CaLa2O4 (Fd-3m) (on the lattice of CaLu2O4) was studied in DFT-HSE06, where its calculated smallest direct gap equals 5.014 eV.

Li2HgSnS2Te2 (Fmm2) was studied in DFT-HSE06, where its calculated smallest direct gap equals 1.151 eV and its median optical transition energy equals 5.409 eV.

C8H5ClN4 (P-1) was studied in HSE06+D3(BJ), where its calculated smallest direct gap equals 3.941 eV.

Within B1WC, C6H16O4P2 (P-1) (at 4 GPa) is found to have a calculated smallest direct gap of 5.630 eV.

ZrSi3O8 (Cmmm) was studied in GW (G₀W₀@r2SCAN), where its calculated smallest direct gap equals 5.335 eV.

Cd6Zn4Se2TeS7 (Pm) was studied in B3LYP, where its calculated smallest direct gap equals 1.403 eV.

Within GW (G₀W₀@HSE06), B-tantala (C2/c) is found to have a calculated smallest direct gap of 5.257 eV. Measurements on Ta2O5 (Amm2) find a band gap of 4.0 eV (powder, diffuse reflectance).

BaC2 (C2/m) was studied in DD-PBE0, where its calculated smallest direct gap equals 4.424 eV.

Within DFT-HSE06, CaCd5Se6 (C2/m) (on the lattice of CaMg5Se6) is found to have a calculated smallest direct gap of 1.318 eV.

GeAsSe (Pnna) (+0.75% biaxial strain in the (001) plane) was studied in HSE06+D3(BJ), where its calculated smallest direct gap equals 2.378 eV.

Within GW (G₀W₀@HSE06), RbLiWO4 (P6_3) (on the lattice of RbLiCrO4) is found to have a calculated smallest direct gap of 7.404 eV.

Ba2Sr2Se3Te (Pmmm) (+1% biaxial strain in the (001) plane) was studied in DFT-HSE06, where its calculated smallest direct gap equals 2.678 eV, its E_strain equals 1.615 meV per atom and its avg. in-plane stress (+ = tension) equals 0.732 GPa.

MgHCl (P6_3/mmc) (+0.75% biaxial strain in the (11-20) plane) was studied in GLLB-SC, where its calculated smallest direct gap equals 6.630 eV.

InAl3PAs3 (Pmm2) (-2.4% uniaxial strain along [001], other dimensions held) was studied in GLLB-SC, where its calculated smallest direct gap equals 2.299 eV.

beta-magnesium molybdate (+4.5% uniaxial strain along [100]) was studied in r2SCANh, where its calculated smallest direct gap equals 5.020 eV. Experiment gives unstrained MgMoO4 (C2/m) a band gap of 4.97 eV (single crystal, optical absorption edge).

Within HISS, C4H12Pb (Pnma) is found to have a calculated smallest direct gap of 5.928 eV and a hole effective mass (harmonic mean over directions) of 4.402 m_0.